Crystal	Symmetry	System	measured	Theory	Remark	Result
ottemannite Sn2S3	Pnma	-	-	DFT (r2SCAN)	-	cohesive energy 3.54 eV per atom
HfRh₃	Pm3̄m, No. 221	-	-	BLYP	-	formation energy from the elements -0.75 eV per atom
D022 Al₃Ta	I4/mmm, No. 139	-	formation enthalpy -95.3 kJ/mol (298 K, Knudsen effusion mass spectrometry)	PET-MAD (a learned potential that was trained on r²SCAN), at its own relaxed structure and not DFT's	-	formation energy from the elements -0.38 eV per atom
Mn₃O₈Ta₂	I4₁/a, No. 88	lattice parameters and atomic positions from r2SCAN+U	-	B3LYP	-	computed minimum direct band gap 4.00 eV
TmFeO3	Pnma	-	-	PBE+D3	-	formation energy from the elements -2.52 eV per atom
F₄MgSr	P2₁, No. 4	at the r2SCAN geometry	-	r²SCAN with spin-orbit coupling	-	computed energy gap 7.72 eV
YSi2	P6/mmm	-	-	hybrid DFT (HSE06)	-	formation energy from the elements -0.52 eV per atom
Ga₄S₇Sn	Pc, No. 7	-	-	r²SCAN0	-	formation energy from the elements -0.83 eV per atom
bromellite (BeO)	-	-	a = 2.698, c = 4.377 Å (bromellite (zincite type), 299 K, X-ray diffraction)	optB88-vdW	-	a-axis lattice constant 2.706 Å; cell parameter along the c axis 4.398 Å
kesterite-type Cu₂GeSe₄Zn	-	-	Cu2GeSe4Zn (I-42m): volume 21.73 Å³/atom (diffraction)	revPBE	-	cell volume per atom 23.2 Å3/atom
Ni3Si	Pm-3m	-	-	vdW-DF-cx	-	magnetic moment per atom 0.00 μB/atom
MnO₃Tb	Pnma, No. 62	-	-	B3LYP	of the electrons alone, at long wavelengths	refractive index n 2.21; linear birefringence 0.0943